Ba2BiNbO6 in #148, (0001) plane strained biaxially by -2% by r2SCAN => unit cell dimension a 5.973 angstrom, lattice parameter c 15.04 angstrom, calculated density 7.207 g cm⁻³, mean nearest-neighbor separation 2.161 angstrom, d_min(O–first shell) 1.987 angstrom, distance from O to its farthest first-shell neighbor 1.987 angstrom
LaZn2HgSi in #107 by HSE06 => lowest Γ-point phonon frequency excluding acoustic modes (imaginary reported as negative) 68.57 cm^-1
YZn3Ga4 in #123 by r2SCAN => V/N 17.9 A^3/atom
Cd2MnS3 in #186, (11-20) plane strained biaxially by +1% by r2SCAN (remark: not the ground state) => largest on-site spin moment 4.445 Bohr magnetons, elastic strain energy 1.223 meV/atom, average in-plane stress (tensile positive) 0.816 GPa
CaAuRuSi2 in #119 by r2SCAN => DOS near EF (about ±0.2 eV) 0.467 states/eV per atom
CaLaRhCu in #38 by MACE-MPA-0 (machine-learned potential) => E_form -0.45 eV/atom
chalcopyrite zinc tin arsenide by HSE12s => V/N 25.5 A^3/atom; vs expt.: volume = 25.04 Å³/atom (diffraction)
HfV2WN4 in #25 by HSE06 => theoretical band gap Eg 0.00 eV
LuCuO2 in #194 by LDA => elastic tensor component C13 116.3 GPa, elastic tensor component C33 351.3 GPa, elastic tensor component C44 12.80 GPa, Poisson's ratio (Voigt–Reuss–Hill average) 0.384
NiRh2 in #139 by PET-OMat-S (machine-learned potential) => elastic tensor component C44 155.0 GPa, Poisson's ratio (Voigt–Reuss–Hill average) 0.281, longitudinal wave velocity of the polycrystalline aggregate 5.768 km/s, transverse elastic wave velocity in the polycrystal 3.181 km/s, Debye temperature from elastic constants 448.5 K
SrNiF6 in #166, at 16 GPa by M11 => theoretical band gap Eg 9.65 eV
germanium in #63 by HSE06 => theoretical direct gap Eg,dir 0.803 eV
Ba2MgB2O6 in R-3m by HISS => theoretical band gap Eg 7.59 eV
V2MoCu in #129 by HSE12 => theoretical band gap Eg 0.00 eV
Zn3SnS4 in #121 by r2SCAN => electron band mass 0.47 m0
orthorhombic iron diselenide, (010) plane strained biaxially by +2% by PBEsol => elastic strain energy 12.41 meV/atom, average in-plane stress (tensile positive) 6.101 GPa
magnesium selenide in #136 by PBEsol => V/N 27.3 A^3/atom
TiPtCu4 in #216 by r2SCAN => E_form -0.30 eV/atom
CuAl2-type iron digermanide, at 9 GPa by r2SCAN => net spin moment 0.47 Bohr magnetons per atom
NbAuAl2 in P4/mmm, -1% biaxial strain in the (100) plane by optB88-vdW => DOS near EF (about ±0.2 eV) 0.349 states/eV per atom, mean magnitude of the group velocity on the Fermi surface 4.767 10⁵ m/s, elastic strain energy 2.296 meV/atom, average in-plane stress (tensile positive) -2.163 GPa
Cd4S3Te in #31 by r2SCAN => theoretical band gap Eg 1.41 eV
Au2AgSn in P4/mmm by PBEsol (remark: without LO-TO splitting) => maximum zone-center phonon frequency (no LO-TO splitting) 155 cm^-1
copper chromium diselenide in #160, at 15 GPa by PBEsol => DOS near EF (about ±0.2 eV) 0.352 states/eV per atom, mean magnitude of the group velocity on the Fermi surface 2.716 10⁵ m/s, near-EF spin polarization 22.93 %, largest on-site spin moment 2.558 Bohr magnetons
Ag2HgBr2I2 in P1, -0.75% biaxial strain in the (010) plane by PBEsol (remark: without LO-TO splitting) => maximum zone-center phonon frequency (no LO-TO splitting) 148 cm^-1